Calculated properties

[PBE+rVV10L] α-MnTe [P63/mmc], -3% biaxial strain in the (0001) plane: net moment = 0.0 μB per atom
[LDA] CdSiAs₂ (cadmium silicon diarsenide) [P3m1]: lowest optical phonon at the zone centre (negative if imaginary) = 42.42 cm⁻¹
[HSE06@PBE] AlOF (aluminum fluoride oxide) [Pmmn]: calculated band gap = 7.4 eV
[MACE-MPA-0 (machine-learned potential)] MoSi₃C₄ [P3m1]: lowest optical phonon at the zone centre (negative if imaginary) = 96.31 cm⁻¹
[rSCAN] Sn₂SiGeO₈ [Pmmm] (remark: doubtful: it includes the strain energy of another functional's geometry): energy of formation = -2.0 eV per atom
[PBE] TiZrSiGe [Pm], [010] axis strained uniaxially by +1.6%: density of states within about 0.4 eV of the Fermi level = 0.407 states/eV per atom
[vdW-DF-cx] MoW₃S₃Se₅ [P3m1]: hole mass (harmonic mean over directions) = 1.021 m_e
[SevenNet-l3i5 (machine-learned potential)] Cr2MoO9 [Cmmm]: volume = 14 Å³ per atom
[MACE-MPA-0 (machine-learned potential)] AlIn₄P₂Sb₃ [Imm2], -0.5% (001) biaxial strain: energy relative to the unstrained cell = 0.273 meV/atom, mean in-plane stress, positive in tension = -0.286 GPa
[SevenNet-0 (machine-learned potential)] SeO2 [P41212]: volume = 16 Å³ per atom [experiment: SeO2 (P42/mbc): volume 14.58 Å³/atom (139 K, diffraction)]
[r2SCAN+rVV10] MnFePd3Ni3 [P4mm]: calculated band gap = 0.0 eV
[PET-OMat-S (machine-learned potential)] Fe2Co3Ag3 [P4mm]: shear modulus (Hill average) = 42.73 GPa, Young's modulus (Hill average) = 114.8 GPa, elastic constant C11 = 160.4 GPa, elastic constant C12 = 100.1 GPa, elastic constant C13 = 108.0 GPa, elastic constant C33 = 143.0 GPa
[LAK] Pt₃Fe [P4/mmm]: calculated band gap = 0.0 eV
[rev-vdW-DF2] HgNa₄P₂ [R-3m]: hole mass (harmonic mean over directions) = 0.727 m_e
[LAK] CrHfNO [R3m], constrained to the HfTiNO lattice: net moment = 0.2 μB per atom
[BLYP] TaBiY₂O₇ [Imma]: mean electron mass = 0.79 electron masses
[PBEsol] Zr2Ti2CN3 [R-3m], +0.75% biaxial strain in the (0001) plane: volume = 11 Å³ per atom
[rVV10] Sn₅CdS₆ [Pm], +1.5% equibiaxial strain in (010), other strain components zero: mean electron mass = 0.31 electron masses
[WC] NiPt [R-3m] (remark: doubtful: it includes the strain energy of another functional's geometry): energy of formation = 0.0 eV per atom [experiment: NiPt (P4/mmm): formation enthalpy -19 kJ/mol, or -0.096 eV/atom (298 K, calorimetry)]
[PBEsol] B2 FeCo [Pm-3m], at 15 GPa: density of states within about 0.2 eV of the Fermi level = 0.765 states/eV per atom, mean Fermi velocity = 3.681 10⁵ m/s, largest spin moment on one atom = 2.666 μB [experiment: FeCo (Pm-3m) at ambient pressure: ordered moment 2.9 μB (for Fe, ordered alloy, neutron diffraction and magnetometer)]
[PBEsol] Cd₂Mg₅O₇ [R-3m], constrained to the Mg₅Zn₂O₇ lattice: mean distance to the nearest neighbour = 2.082 Å, mean distance from the Cd site to its 6 nearest neighbours = 2.264 Å
[rev-vdW-DF2] SiS2-type beryllium dichloride, uniaxial ε_[001] = +4.5%, ε_⊥ = 0: hole mass (harmonic mean over directions) = 2.641 m_e, energy relative to the unstrained cell = 9.241 meV/atom, uniaxial stress, positive in tension = 3.179 GPa
[PBEsol] InScO₃ [P6₃/mmc], at 1.5 GPa: volume = 13 Å³ per atom
[PBEsol] NbLuN₂Br₂, 2D slab (remark: doubtful): electron affinity = 5.9 eV